hybrid DFT (HSE06) predicts that La2BiTe (I41/amd) has a calculated band gap of 0.00 eV. hybrid DFT (HSE06) gives Zn6Zr5Y (#71) a density of states within about 0.4 eV of the Fermi level of 0.474 states/eV per atom. BEEF-vdW gives a freestanding sheet of FeSr2O3Br (#129) (1L) a magnetic moment of 0.65 μB/atom. hybrid DFT (HSE06) gives CuYS2 (#156) a volume of 20.5 Å³/atom. Experiment gives CuYS2 (Pnma) a volume of 21.06 Å³/atom (diffraction). DFT (r2SCAN) gives the (010) surface of Ga2AlB2P5 (Cm) (3.5 Å film) an ionization potential of 5.82 eV. DFT (PBEsol) gives the (110) surface of Mg3ZnAl (C2/m) (4.2 Å film) a surface energy of 0.77 J/m2. BEEF-vdW gives Pb substituting for In in InGa2AlP4 (Pmm2) (1 in 4) a calculated widest gap near the Fermi level of 0.589 eV and a calculated gap between filled and empty levels of 0.000 eV. DFT (r2SCAN) gives the (100) face of CuTlF3 (#140) (film 8.9 angstroms in thickness) a surface energy of 0.34 J/m2.